Simulation summary

At the DFT-PBEsol level, Sn5STe4 [R-3m] shows an enthalpy of formation of -0.31 eV per atom. At the DFT-PBEsol level, Hf₃Ru₄Ge₄ [Immm, orthorhombic] shows an enthalpy of formation of -0.57 eV per atom. According to DFT-HSE06, SrSnSb₂O₈ [C2/m, monoclinic] has a volume per atom of 15.8 Å3/atom. According to DFT-r2SCAN, MoCo₅Si₄ [P4/mmm, tetragonal] (remark: doubtful) has a Voigt–Reuss–Hill shear modulus of 91.62 GPa, an aggregate Young's modulus Y (VRH) of 244.0 GPa, an elastic tensor component C11 of 350.6 GPa, an elastic tensor component C12 of 172.2 GPa, an elastic tensor component C13 of 195.9 GPa and an elastic tensor component C33 of 345.1 GPa. At the DFT-PBEsol level, Ta4TiCrFe2 [P4/mmm] shows a magnetic moment per atom of 0.06 μ_B/atom. At the DFT-PBEsol level, W₂MnPtNi₂ [P4mm, tetragonal] (biaxially strained by -1.6% in the (100) plane) shows a length of lattice vector c of 11.05 Å, a ρ_calc of 15.78 g/cm³, an average distance from each atom to its closest neighbor of 2.588 Å, a minimum distance from Ni to its nearest neighbors of 2.572 Å, a maximum first-shell Ni–neighbour separation r_max of 2.683 Å and a (100) out-of-plane strain of 1.217 %. At the HSE06+D3 level, TiBr₂I₂ [Cmmm, orthorhombic] (+1.8% [001]/[100] shear strain) (remark: doubtful) shows an average electron effective mass of 0.67 mₑ. According to SCAN+rVV10, P [R3̄m, rhombohedral] (4 GPa) has a hole conductivity effective mass (directional harmonic mean) of 0.763 mₑ. As measured, P (black phosphorus, orthorhombic, Cmce) at ambient pressure has a hole mass of 0.238 m_e (single crystal, cyclotron mass in the a-c plane, field along b). According to DFT (LDA), Pd3Se2 [R32] has a density of states within about 0.2 eV of the Fermi energy of 0.378 states/eV per atom. At the TPSS level, L12 TiPt₃ (+1% [001] uniaxial strain, lateral dimensions fixed) shows an energy relative to the unstrained structure of 1.314 meV per atom and a uniaxial stress (tension positive) of 3.542 GPa. According to DFT-r2SCAN, CaMnTeSO₈ [P3m1, trigonal] (remark: doubtful) has a hole conductivity effective mass (directional harmonic mean) of 3.145 mₑ. At the DFT-HSE06 level, W₃Ir [Pm3̄n, cubic] shows a volume per atom of 15.4 Å3/atom. According to DFT-PBEsol, Sr5Bi2OTe [P4/mmm] (at 3 GPa) has a hole conductivity effective mass (directional harmonic mean) of 0.147 mₑ. At the rev-vdW-DF2 level, PbSi4C5 [Cm] shows a computed direct band gap of 1.124 eV. According to LAK, K2TiBr6 [I4/m] has a volume per atom of 31.1 Å3/atom. According to DFT-HSE06, C₁₀H₈I₂N₂Pd [C2/c, monoclinic] has an average electron effective mass of 2.38 mₑ. According to PET-MAD-S 1.6 (machine-learned potential), MgCu2SiSSe3 [Cm] (-0.8% biaxial strain in the (001) plane) has an energy relative to the unstrained structure of 0.587 meV per atom and a mean in-plane stress σ_∥ (positive = tensile) of -0.573 GPa. According to rVV10, C₇H₈Cl₂O₄ [C2, monoclinic] (remark: doubtful) has an average electron effective mass of 5.10 mₑ. At the PET-OMAD-S (machine-learned potential) level, NbWSi₂C₄ [P3m1, trigonal] (remark: without LO-TO splitting) shows a highest phonon wavenumber at q = 0 (without LO–TO splitting) of 776 cm⁻¹. At the DFT-HSE06 level, geikielite (MgTiO₃) shows a volume per atom of 10.2 Å3/atom. Experimentally, MgTiO3 (R-3) has a volume of 10.25 Å³/atom (diffraction). According to DFT-r2SCAN, ordered Sn₀.₅Ge₀.₅InP₂ [Fmm2, orthorhombic] (biaxially strained by +1.5% in the (001) plane) has a computed band gap of 0.00 eV. According to r²SCAN+D3(BJ), TeI₄ [I4₁/amd, tetragonal] (ε_biax = +2.4% in the (001) plane, all other strains zero) has an average electron effective mass of 1.25 mₑ. At the DFT-r2SCAN level, Pd₇Sn₃ [C2/m, monoclinic] shows a lattice constant a of 14.41 Å, a lattice constant b of 4.141 Å, a length of lattice vector c of 5.692 Å, a ρ_calc of 11.07 g/cm³, an average distance from each atom to its closest neighbor of 2.705 Å and an angle β between the conventional lattice vectors a and c of 103.6 °. At the DFT-r2SCAN level, ilmenite-type MnGeO3 [R-3] (-1.5% biaxial strain in the (0001) plane) shows a lattice constant a of 4.941 Å, a length of lattice vector c of 14.55 Å, a ρ_calc of 5.685 g/cm³, an average distance from each atom to its closest neighbor of 1.906 Å, a minimum distance from Mn to its nearest neighbors of 2.073 Å and a maximum first-shell Mn–neighbour separation r_max of 2.313 Å. As measured, unstrained MnGeO3 (ilmenite, R-3) has a = 5.015, c = 14.331 Å. As measured, unstrained MnGeO3 (orthopyroxene, Pbca) has a density of 4.777 g/cm³ (calculated from lattice constants, X-ray diffraction). According to SOGGA, RbZn₂I₅ [C2, monoclinic] has a volume per atom of 38.8 Å3/atom. According to DFT-r2SCAN, LaBiAl₂O₆ [P3̄m1, trigonal] has a lowest photon energy hν with α ≥ 10 μm⁻¹ of 4.283 eV, a reflectivity at 589 nm of 13.62 %, an index of refraction at 589 nm of 2.170, an extinction coefficient at 589 nm of 0.000, an index of refraction at 193 nm of 2.358 and an extinction coefficient at 193 nm of 0.934. According to DFT-PBEsol, Pt₅Ni₄Co [P4/mmm, tetragonal] (+3.6% [110]/[001] shear strain) has an average distance from each atom to its closest neighbor of 2.559 Å, a minimum distance from Pt to its nearest neighbors of 2.554 Å and a maximum first-shell Pt–neighbour separation r_max of 2.676 Å. At the DFT-PBEsol level, Gd₃O₂F₄ [I4/mmm, tetragonal] (remark: without LO-TO splitting) shows a highest phonon wavenumber at q = 0 (without LO–TO splitting) of 504 cm⁻¹. According to SevenNet-0 (machine-learned potential), Cu₈AgAu [P2/m, monoclinic] has an enthalpy of formation of 0.06 eV per atom. At the DFT-r2SCAN level, CaRuSi₃ [Cmmm, orthorhombic] shows a volume per atom of 18.2 Å3/atom. At the AM05 level, TiTa₅Al₂ [P4̄m2, tetragonal] shows a density of states within about 0.2 eV of the Fermi energy of 1.384 states/eV per atom. According to DFT-PBEsol, BaCu2O2 [I41/amd] has an enthalpy of formation of -1.36 eV per atom.